First-principles data

| compound | space group | method | remark | result | expt. |
|---|---|---|---|---|---|
| tetragonal LaYSc | #129 | r²SCAN | - | ⟨q_Bader⟩(La) 0.03 e; ⟨q_Bader⟩(Y) 0.43 e; ⟨q_Bader⟩(Sc) -0.46 e | - |
| RaSiN2 | Cmce | r2SCAN shifted to the HSE06 gap | - | RI (long-wavelength limit) 2.18; high-frequency relative permittivity 4.75; n at 589 nm 2.24; birefringence Δn at long wavelengths 0.020; birefringence at 589 nm 0.022; Abbe number 26 | - |
| cubic CoRuZnSn | #216 | r²SCAN | - | real dielectric function ε_1(633 nm) -4.6; absorptive part ε_2 of the complex permittivity for 633 nm light 17 | - |
| Li2CeNpF8 | I-4 | r2SCAN+U | - | E(next same-spin CB) − E(lowest CB) 0.01 eV; density-of-states mass m_d* for holes 40 m_e; N_V (300 K) 6.2e+21 cm⁻³; splitting between the top valence band and the next same-spin band 0.05 eV | - |
| triclinic C₉H₇FeO₄ | #2 | r2SCAN+rVV10 shifted to the HSE06 gap | - | RI (long-wavelength limit) 1.88; high-frequency relative permittivity 3.52; n at 589 nm 1.94; birefringence Δn at long wavelengths 0.107; birefringence at 589 nm 0.164; Abbe number 16 | - |
| orthorhombic Ba₇AsS₅ | #63 | r2SCAN+rVV10 | - | density of states at the Fermi energy 0.22 per eV per atom | - |
| tetragonal Y₅Ag₄Zn | #123 | r²SCAN | - | ⟨q_Bader⟩(Y) 1.57 e; ⟨q_Bader⟩(Ag) -1.59 e; ⟨q_Bader⟩(Zn) -1.49 e | - |
| rhombohedral UHI₂ | #160 | r2SCAN+rVV10 | - | ab-plane effective electron mass 1.1 m_e; m_e*[001] 1.7 m_e | - |
| monoclinic Ba₃Cu₂RuO₉ | #12 | r2SCAN+U | - | 2p orbital population per O atom (occupied states) 5.0; normalized first moment of the occupied O 2p projected density of states about E_F -2.50 eV | - |
| tetragonal Mg₂CoIr₅B₂ | #127 | r²SCAN | - | maximum sphere-projected spin moment 2.30 μB; energy difference E_non-AM − E_AM between the most stable non-altermagnetic and altermagnetic orders -66 meV per magnetic atom | - |
| monoclinic Cu₅Au₄Zn₂ | #10 | r²SCAN | - | N(E_F) with SOC 0.29 per eV per atom | - |
| cubic Ba₆Mg₁₅In₈ | #225 | r²SCAN | - | absolute value of the nuclear quadrupole coupling constant of indium 35.3 MHz; In NQR frequency ν_NQR (highest line) 5.88 MHz | - |
| tetragonal Ca₂YCu | #99 | r²SCAN | - | ratio of absorption cross-section to particle volume for a small sphere suspended in water at wavelengths of 400 to 700 nm 42 μm²/μm³; ratio of absorption cross-section to particle volume for a small sphere suspended in water at wavelengths of 700 to 1350 nm 7.2 μm²/μm³ | - |
| monoclinic Ca₂Ag₂Ge | #12 | r²SCAN | - | width of the hyperbolic frequency range 0.00 eV; ⟨ε_2^inter⟩ (800–2500 nm) 25 | - |
| paraelectric LiNbO3 | R-3c | GW (G0W0 from r2SCAN) | - | computed E_g^dir 4.17 eV; renormalisation factor Z at the valence-band maximum 0.73; quasiparticle weight at the conduction band minimum 0.78; computed SOC-corrected band gap 4.03 eV; computed smallest direct gap including spin–orbit coupling (SOC) 4.14 eV | LiNbO3 (R3c): smallest direct gap 4.3 eV (single crystal, 298 K, direct transition), optical gap 3.91 eV (UV absorption edge at an absorption coefficient of 20 cm-1) |
| tetragonal LaMg₂Ag₂ | #139 | r²SCAN | - | volume 23.9 Å3/atom | - |
| monoclinic Cs₃PrNd₂Te₆ | #12 | r2SCAN+rVV10 | - | E(VB) − E(VB−1) 0.00 eV | - |
| rhombohedral NiSn(BO₃)₂ | #148 | r2SCAN+U | - | elastic constant C15 -9.0 GPa | - |
| tetragonal Co₄ZnGa₅ | #123 | r²SCAN | - | mean Bader atomic volume of cobalt 12.1 Å³; mean Bader atomic volume of zinc 13.5 Å³; mean Bader atomic volume of gallium 12.3 Å³ | - |
| tetragonal TaV₂Mo₃ | #123 | r²SCAN | - | N(E_F) with SOC 0.65 per eV per atom | - |
| monoclinic Li₃Mg₂BrO₆ | #12 | HSE | - | computed band-gap energy 3.44 eV | - |
| tetragonal Ti₂Pd₂InSb | #122 | r2SCAN shifted to the HSE06 gap | - | computed absorption onset relative to the band gap 0.25 eV; lowest photon energy with direct absorption coefficient α_dir ≥ 10 μm⁻¹ 1.36 eV; direct contribution to the absorption coefficient at 589 nm 66 per μm; ideal PCE at 0.5 μm absorber thickness (direct transitions only) 20.2 % | - |
| Ti8FeAg3 | P4/mmm | r²SCAN | - | Ti 3d PDOS at E_F (states/eV/Ti atom) 0.55; Fe 3d PDOS at E_F (states/eV/Fe atom) 0.31; Ag 4d PDOS at E_F (states/eV/Ag atom) 0.038 | - |
| triclinic Sr₂As₆O₁₁ | #1 | r²SCAN | - | elastic constant C11 104 GPa; elastic constant C12 30.2 GPa; elastic constant C13 24.9 GPa; elastic constant C22 61.5 GPa; elastic constant C23 16.5 GPa; elastic constant C33 47.2 GPa | - |
| rhombohedral Ga₃AlO₆ | #148 | r²SCAN | - | elastic constant C15 -2.0 GPa | - |
| triclinic C₁₁H₈IN₃O | #2 | r2SCAN+rVV10 | - | elastic constant C11 23.1 GPa; elastic constant C12 9.1 GPa; elastic constant C13 10.8 GPa; elastic constant C22 15.2 GPa; elastic constant C23 10.7 GPa; elastic constant C33 33.8 GPa | - |
| Fe2(O2)F5 | Imma | r2SCAN+U | - | m_e*[001] 0.18 m_e | - |
| SmHCl2 | R3m | HSE | 4f levels left out | computed E_g^dir 5.32 eV | - |
| orthorhombic RbCeMnS₃ | #63 | r2SCAN+rVV10 | - | heat of formation -1.77 eV/atom | - |
| rhombohedral TlCaSeI | #160 | r2SCAN+rVV10 | - | E(VB) − E(VB−1) 0.70 eV | - |
| tetragonal Cs₂GeCl₄ | #139 | HSE | - | computed band-gap energy 2.13 eV | - |
| tetragonal PrAu₂Al₂ | #129 | r²SCAN | - | ⟨q_Bader⟩(Pr) 1.61 e; ⟨q_Bader⟩(Au) -2.43 e; ⟨q_Bader⟩(Al) 1.62 e | - |